DFT results

Compound & Symmetry & Case & Theory & Remark & Result & experiment \\
\hline
Li2Ba2ZrSe5 & C2/m & - & rSCAN & doubtful: it includes the strain energy of another functional's geometry & ΔH_f -1.87 eV per atom & - \\
CdSnO3 & R3c & - & DFT (PBEsol) & - & volume per atom 12.4 A^3/atom & - \\
K2O & P42/mnm & - & DFT-LDA & - & ΔH_f -1.21 eV per atom & K2O (cubic, Fm-3m): formation enthalpy -363 kJ/mol \\
wurtzite GaP & P63mc & +1.2% biaxial strain in the (10-10) plane & SCAN0 & - & theoretical bandgap energy 2.84 eV & GaP (wurtzite, P63mc): band gap 2.13 eV (nanostructure, 4 K) \\
SnPbTi2O6 & I4mm & - & HSE06 hybrid DFT & - & orientationally averaged effective hole mass (harmonic average) 0.682 m_e; formation energy referenced to the P4mm phases of PbTiO3 and SnTiO3 -3.832 meV atom⁻¹ & - \\
Sc2CuAgSe4 & Cm & at 3 GPa & r2SCAN meta-GGA & - & longest Se–neighbour distance in the first coordination sphere 2.786 Å; relative volume change -4.897 % & - \\
HfTaNbC2 & Imm2 & +2% biaxial strain in the (001) plane, other dimensions held & HSE06 hybrid DFT & - & theoretical bandgap energy 0.00 eV & - \\
TiTa2Nb3 & P4/mmm & +3% uniaxial strain along [110] & HSE06 hybrid DFT & without LO-TO splitting & highest-frequency Γ mode without LO–TO splitting 211 cm⁻¹ & - \\
CdGa2GeAs4 & I-42m & on the lattice of CdGa2SnAs4 & PBE0-1/3 & - & theoretical lowest direct band-gap energy E_dir 1.526 eV & - \\
ordered Rb0.5Li2.5Bi & P3m1 & - & DFT-LDA & - & theoretical bandgap energy 0.00 eV & - \\
MgCd2Sc6In3 & C2/m & - & r2SCAN meta-GGA & - & ΔH_f -0.43 eV per atom & - \\
Ni3SnN & Pm-3m & -1.5% biaxial strain in the (111) plane & optB88-vdW & - & volume per atom 12.0 A^3/atom & - \\
TaZr2S5Se & P3m1 & on the lattice of TaMo2S5Se & DFT-LDA & - & density of states within about 0.2 eV of the Fermi energy 0.621 states/eV per atom & - \\
CaMgPt2O6 & R3 & - & DFT (PBEsol) & - & C13 147.3 GPa; C33 186.3 GPa; C44 105.8 GPa; Poisson's ratio ν_H in the Hill approximation 0.331; longitudinal wave speed c_L in a polycrystal 5.758 km s⁻¹; transverse elastic wave velocity in the polycrystal 2.893 km s⁻¹ & - \\
ordered Ta1.5Nb2.5Pt & Amm2 & - & PET-MAD-S 1.6 (machine-learned potential) & - & wavenumber of the lowest-lying optical phonon at the Brillouin zone centre (negative if imaginary) 28.18 cm⁻¹ & - \\
Hf2N2S & P-3m1 & +1.5% uniaxial strain along [0001] & vdW-DF-cx & - & theoretical lowest direct band-gap energy E_dir 2.000 eV & - \\
AgPS & Pnma & - & SevenNet-0 (machine-learned potential) & without LO-TO splitting & highest-frequency Γ mode without LO–TO splitting 438 cm⁻¹ & - \\
ordered Na0.5Li0.5ScSe2 & I-4 & - & DFT-LDA & doubtful & orientationally averaged effective hole mass (harmonic average) 2.693 m_e & - \\
antimony selenoiodide & C2/m & - & vdW-DF-cx & - & theoretical bandgap energy 0.75 eV & SbSeI (SbSI type, Pnma): band gap 1.61 eV \\
Na2YBiTe4 & P2/m & +1% biaxial strain in the (100) plane & DSH & - & theoretical bandgap energy 1.97 eV & - \\
In4GaN2Sb3 & R3m & - & r2SCAN meta-GGA & - & theoretical density 6.061 g/cm^3; mean NN distance 2.423 Å; length of lattice vector a 4.110 Å; c-axis lattice parameter 51.82 Å; average of the 4 shortest interatomic distances from the N site 2.353 Å & - \\
Al3Te2Se & C2/m & - & AM05 & doubtful: it includes the strain energy of another functional's geometry & formation energy referenced to the Fm-3m phases of AlTe and AlSe 14.60 meV atom⁻¹ & - \\
distrontium cuprate & Immm & -2% biaxial strain in the (010) plane & r2SCAN+D4 & - & density of states within about 0.2 eV of the Fermi energy 0.110 states/eV per atom & - \\
antiperovskite Sc3BPb & - & - & DFT-LDA & - & theoretical bandgap energy 0.00 eV & - \\
BaIn2Sb & P4mm & - & AM05 & - & density of states within about 0.2 eV of the Fermi energy 0.295 states/eV per atom; mean Fermi velocity ⟨v_F⟩ 5.629 10⁵ m/s; intraband plasma frequency ω_p (isotropic average) 2.877 eV; in-plane Drude plasma frequency 3.450 eV; unscreened plasma frequency along c 1.013 eV; directionally averaged resistivity–mean free path product 40.66 10⁻¹⁶ Ω m² & - \\
Cd4STe3 & R3m & - & r2SCAN+SOC & doubtful: it includes the strain energy of another functional's geometry & ΔH_f -0.59 eV per atom & - \\
MgAgSn & F-43m & - & r2SCAN meta-GGA & - & ΔH_f -0.15 eV per atom & - \\
SrLa2 & I4/mmm & - & WC & - & density of states within about 0.2 eV of the Fermi energy 1.069 states/eV per atom; mean Fermi velocity ⟨v_F⟩ 3.057 10⁵ m/s; intraband plasma frequency ω_p (isotropic average) 2.965 eV; in-plane Drude plasma frequency 3.384 eV; unscreened plasma frequency along c 1.864 eV; directionally averaged resistivity–mean free path product 20.04 10⁻¹⁶ Ω m² & - \\
bismuth oxyselenide & I4/mmm & at 2.5 GPa & DFT (PBEsol) & without LO-TO splitting & highest-frequency Γ mode without LO–TO splitting 447 cm⁻¹ & - \\
AlBNP & Pmc21 & +3% biaxial strain in the (100) plane & DFT (PBEsol) & - & volume per atom 12.0 A^3/atom & - \\
ScIrGa2 & Cmcm & - & PET-OMat-S (machine-learned potential) & - & Hill-averaged shear modulus G_H 37.87 GPa; isotropic Young's modulus in the Voigt–Reuss–Hill (VRH) scheme 102.5 GPa; Poisson's ratio ν_H in the Hill approximation 0.354; longitudinal wave speed c_L in a polycrystal 4.279 km s⁻¹; transverse elastic wave velocity in the polycrystal 2.035 km s⁻¹; elastic Debye temperature θ_D 264.5 K & - \\
GaAl2P3 & P3m1 & - & GW (G₀W₀@PBE) & - & theoretical lowest direct band-gap energy E_dir 2.886 eV & - \\